Formula	Symmetry	Case	Functional	Remark	Result	observed
ordered In0.5Al1.5O3	Cm	-0.8% biaxial strain parallel to (001)	BLYP	-	calculated lowest direct band-gap energy E_dir 3.491 eV	-
ZnGeVO4	Pnma	-	PBE+U	-	largest single-site spin moment (m_max) 2.720 Bohr magnetons	-
Ga6AlP3As4	R3m	+2% biaxial strain parallel to (0001)	PBEsol	-	a-axis length 4.015 Å; cell length c 66.93 Å; mass per unit volume 4.468 g/cm³; average nearest-neighbor distance 2.411 Å; minimum distance from Ga to its nearest neighbors 2.358 Å; distance from gallium to the furthest atom in its first coordination sphere 2.458 Å	-
Zr5NbC3N3	P3m1	-	MACE-MPA-0 (machine-learned potential)	-	softest optical mode frequency at q = 0 (negative if unstable) 80.99 cm^-1	-
mercurous tungstate	C2/c	-	rev-vdW-DF2	-	calculated lowest direct band-gap energy E_dir 1.770 eV	-
HfNb3Si4	Pmmm	at 16 GPa	PBEsol	-	a-axis length 3.522 Å; unit-cell edge length b 4.444 Å; cell length c 7.423 Å; mass per unit volume 8.141 g/cm³; average nearest-neighbor distance 2.550 Å; minimum distance from Si to its nearest neighbors 2.536 Å	-
L12 TaCo3	Pm-3m	-	PBEsol	-	average volume per atom 11.5 Å^3/atom	volume 12.36 Å³/atom (diffraction)
tin carbide	R3m	-0.75% biaxial strain parallel to (0001)	PBE	-	calculated energy gap 0.73 eV	-
LiAg2Ge	Fm-3m	on the lattice of LiAg2In	PBE	-	average nearest-neighbor distance 2.876 Å; mean distance d_avg of the 8 nearest atoms from the Ge site 2.876 Å	-
SnNiBr4	-	sheet, on the lattice of CoNiBr4	PBEsol	-	largest single-site spin moment (m_max) 1.260 Bohr magnetons	-
CsCrP2Se7	C2	at 1.5 gigapascals	PBE	-	distance from phosphorus to the furthest atom in its first coordination sphere 2.318 Å; volume change -10.83 %	-
LaMnFeGe2	I-4m2	-	PET-OMat-S (machine-learned potential)	-	formation energy per atom -0.48 eV/atom	-
lutetium monosulfide	P6_3/mmc	-	revPBE	-	electronic density of states near the Fermi level (within about 0.2 eV) 0.578 states/eV per atom; average Fermi velocity 4.688 10⁵ m/s	-
niobium arsenide	P6_3mc	-	PET-MAD-S 1.6 (machine-learned potential)	doubtful: it relaxed to a cell whose proportions differ from the given one's by over 8%	average volume per atom 21.9 Å^3/atom	NbAs (I41md): volume 17.39 Å³/atom (diffraction)
TiCoZn2	P4/mmm	-	PBEsol	-	mass per unit volume 7.566 g/cm³; average nearest-neighbor distance 2.516 Å; a-axis length 2.822 Å; cell length c 6.547 Å; mean distance d_avg of the 8 nearest atoms from the Co site 2.445 Å	-
TaW4	C2/m	+2.4% biaxial strain parallel to (001)	PBE	-	electronic density of states near the Fermi level (within about 0.2 eV) 0.382 states/eV per atom; energy difference ΔE with respect to the unstrained lattice 25.98 meV per atom; mean in-plane stress (negative in compression) 10.51 GPa	-
Na2MnN2	P-3m1	-	SevenNet-l3i5 (machine-learned potential)	-	formation energy per atom -0.07 eV/atom	-
ordered AlSeCl0.5Br0.5	Pmm2	+1.2% biaxial strain parallel to (001)	PBE+D3(BJ)	without LO-TO splitting	highest-frequency Γ mode without LO–TO splitting 378 cm^-1	-
Cd6SSe5	P3m1	shear strain of +3.38% between the [0001] and [11-20] directions	Stillinger-Weber (force field)	-	energy difference ΔE with respect to the unstrained lattice 2.934 meV per atom; tangential stress 1.019 GPa	-
Cd2VAsO7	C2/m	ordered C2/m structure with 100% unlike-atom pairs	r2SCAN	doubtful: it includes the strain energy of another functional's geometry	relative energy E_rel (reference: Cm ordering) -0.676 meV per atom	-
Hf2WPtSi4	Pm	-	PET-OMat-S (machine-learned potential)	-	softest optical mode frequency at q = 0 (negative if unstable) 83.52 cm^-1	-
ZrSeTe	R3m	-	PBE	doubtful	electronic density of states near the Fermi level (within about 0.2 eV) 0.291 states/eV per atom	-
PtRuGeSi	Pmn2_1	-	r2SCAN	doubtful: it includes the strain energy of another functional's geometry	formation energy per atom -0.54 eV/atom	-
Na9Ga4	Cmcm	at 2 gigapascals	PBEsol	doubtful	electronic density of states near the Fermi level (within about 0.4 eV) 0.396 states/eV per atom	-